Computed values

ordered W0.5Mo0.5Se2 (No. 187), (0001) in-plane biaxial strain of +1.2%
functional: rev-vdW-DF2
remark: doubtful
m_e*: 0.81 m0

TiSiGeNbO8 (No. 119)
functional: MACE-MPA-0 (machine-learned potential)
c44: 59.14 GPa
Voigt-Reuss-Hill Poisson ratio ν_VRH: 0.331
longitudinal sound speed in the polycrystalline material: 7.833 km s⁻¹
transverse sound velocity v_t of the polycrystalline aggregate: 3.941 km s⁻¹
elastic Debye temperature θ_D: 594.1 K

Al2CuNi (No. 99)
functional: LDA
DOS near E_F (about ±0.2 eV): 0.309 states/eV per atom
Fermi velocity averaged over the Fermi surface: 6.837 10⁵ m/s

CsCl-type argentous fluoride, under biaxial strain of +2% in the (001) plane, other dimensions fixed
functional: LDA
strain energy per atom: 7.365 meV/atom
mean in-plane stress (negative in compression): 4.623 GPa

Cu3Co3Ni4 (P4mm)
functional: MACE-MPA-0 (machine-learned potential)
frequency of the lowest Γ-point optical mode (negative values denote imaginary frequencies): 62.39 1/cm

Ga2MnLa (No. 123), (001) in-plane biaxial strain of +1.2%
functional: r2SCAN
DOS near E_F (about ±0.2 eV): 0.477 states/eV per atom
Fermi velocity averaged over the Fermi surface: 4.330 10⁵ m/s
spin polarization near the Fermi level: -19.45 %
maximum local spin moment: 3.754 Bohr magnetons

α-aluminum(III) oxide
functional: LDA
mean atomic volume: 8.3 Å³/atom
experimental value: volume = 8.47 Å³/atom (diffraction)

Sn5HfN8 (No. 82)
functional: HSE06@PBE
computed smallest direct gap: 1.421 eV

rocksalt rubidium hydride (No. 225), under biaxial strain of -3% in the (001) plane, other dimensions fixed
functional: PBEsol
mean nearest-neighbour (NN) spacing: 2.865 Å
minimum distance from Rb to its nearest neighbors: 2.865 Å
d_max from Rb to its first coordination shell: 2.953 Å

GaBiS3 (No. 11)
functional: PBE0@PBE
computed smallest direct gap: 3.063 eV

Zr2SrPbO6 (No. 38)
functional: HSE06@PBE
computed band-gap energy: 4.95 eV

NiRu3 (No. 187), (0001) in-plane biaxial strain of +2%
functional: WC
DOS near E_F (about ±0.2 eV): 1.000 states/eV per atom
Fermi velocity averaged over the Fermi surface: 4.040 10⁵ m/s
strain energy per atom: 19.33 meV/atom
mean in-plane stress (negative in compression): 11.46 GPa